{"formula": "rhombohedral BiSb₃Te₆", "sg": "R3m, #160", "xc": "PBE+D3(BJ)", "unit cell dimension a [angstrom]": 4.301, "lattice constant c [angstrom]": 59.90, "density ρ [g/cm3]": 6.954, "average nearest-neighbor distance ⟨dNN⟩ [angstrom]": 3.049}
{"formula": "B20 cobalt monogermanide", "case": "at 5 GPa", "xc": "PBE", "remark": "without LO-TO splitting", "highest-frequency Γ mode without LO–TO splitting [cm^-1]": 296}
{"formula": "ZrPtS₄", "case": "nanosheet, -2% in-plane uniaxial strain perpendicular to the shortest lattice vector", "xc": "PBEsol", "electron affinity [eV]": 5.14}
{"formula": "rhombohedral Sc₂Fe₁₇C₃", "sg": "R-3m, #166", "case": "uniaxial strain ∥ [0001]: -1.2%", "xc": "PBEsol", "magnetization M [μB/atom]": 1.28}
{"formula": "rhombohedral HfNbCN", "sg": "R3m, #160", "xc": "PBEsol", "mean density of states in a window of roughly ±0.2 eV centred on EF [states/eV per atom]": 0.325, "⟨vF⟩ [10⁵ m/s]": 6.835}
{"formula": "ZnCo3C", "sg": "Pm-3m", "xc": "PW91", "mean density of states in a window of roughly ±0.2 eV centred on EF [states/eV per atom]": 0.787, "spin polarization near the Fermi level [%]": -59.86, "highest spin magnetic moment among all atomic sites [μB]": 0.395}
{"formula": "rhombohedral In₂GaAlSb₄", "sg": "R3m, #160", "xc": "AM05", "remark": "doubtful: it includes the strain energy of another functional's geometry", "formation enthalpy [eV per atom]": -0.08}
{"formula": "Zr₂HfSnTe₈", "case": "nanosheet, +1.6% equibiaxial in-plane strain", "xc": "PBEsol", "mean density of states in a window of roughly ±0.2 eV centred on EF [states/eV per atom]": 0.326}
{"formula": "orthorhombic ordered Mg₀.₂₅Zn₀.₇₅O", "sg": "Pmm2, #25", "case": "at 5 GPa", "xc": "PBEsol", "minimum optical phonon frequency ω_min at the Γ point (imaginary modes negative) [cm^-1]": 88.46}
{"formula": "cubic Fe₇Co", "sg": "Im-3m, #229", "xc": "PBE", "V/N [Å^3/atom]": 11.5}
{"formula": "orthorhombic nickel monosilicide", "sg": "Pnma, #62", "case": "lattice parameters set to PdSi values", "xc": "LDA", "mean density of states in a window of roughly ±0.2 eV centred on EF [states/eV per atom]": 0.376}
{"formula": "kesterite-type copper zinc tin selenide", "case": "uniaxial strain ∥ [001]: -3%", "xc": "PBE", "average strain perpendicular to the loading direction [%]": 1.167}
{"formula": "tetragonal TaSiGe₂", "sg": "P-4m2, #115", "xc": "PBEsol", "mean density of states in a window of roughly ±0.2 eV centred on EF [states/eV per atom]": 0.756, "⟨vF⟩ [10⁵ m/s]": 3.444}
{"formula": "orthorhombic BaSrZr₂O₆", "sg": "Amm2, #38", "xc": "MACE-MPA-0 (machine-learned potential)", "minimum optical phonon frequency ω_min at the Γ point (imaginary modes negative) [cm^-1]": 66.13}
{"formula": "orthorhombic CuTaS₃", "sg": "Pnma, #62", "case": "uniaxial strain ∥ [001]: -0.75%", "xc": "PBEsol", "V/N [Å^3/atom]": 18.9, "experiment": "unstrained CuTaS3 (Pnma): volume 19.80 Å³/atom (diffraction)"}
{"formula": "orthorhombic KTiOSe", "sg": "Pmm2, #25", "case": "biaxially strained by -1.5% in the (100) plane", "xc": "SCAN", "magnetization M [μB/atom]": 0.25}
{"formula": "rhombohedral Au₅Sn", "sg": "R32, #155", "case": "biaxially strained by -0.8% in the (10-10) plane", "xc": "PBEsol", "remark": "doubtful", "E_strain [meV per atom]": 0.886}
{"formula": "rhombohedral Y₃Sc₄N₇", "sg": "R-3m, #166", "case": "R-3m-ordered, unlike-pair fraction 29%", "xc": "MACE-MPA-0+D3(BJ) (machine-learned potential)", "V/N [Å^3/atom]": 12.6}
{"formula": "trigonal ordered Cd₀.₅Zn₀.₅S", "sg": "P3m1, #156", "case": "biaxially strained by +1.5% in the (11-20) plane", "xc": "Stillinger-Weber (force field)", "V/N [Å^3/atom]": 22.6}
{"formula": "trigonal tellurium", "case": "biaxially strained by -1% in the (0001) plane", "xc": "LDA", "minimum optical phonon frequency ω_min at the Γ point (imaginary modes negative) [cm^-1]": 79.08}
{"formula": "orthorhombic ZrMo₂TiSi₄", "sg": "Pmm2, #25", "xc": "PET-OMAD-S (machine-learned potential)", "V/N [Å^3/atom]": 15.5}
{"formula": "A15 Nb₃Pt", "sg": "Pm-3n, #223", "case": "+3% equibiaxial strain in (111), other strain components zero", "xc": "r2SCAN", "average nearest-neighbor distance ⟨dNN⟩ [angstrom]": 2.709, "d_min(Pt–first shell) [angstrom]": 2.928, "maximum distance from Pt to its first-shell neighbors [angstrom]": 2.967}
{"formula": "B2 NiMn", "xc": "r2SCAN", "magnetization M [μB/atom]": 2.38}
{"formula": "YScGaN3", "sg": "P3m1", "case": "+1.5% biaxial strain in the (0001) plane", "xc": "WC", "V/N [Å^3/atom]": 11.9}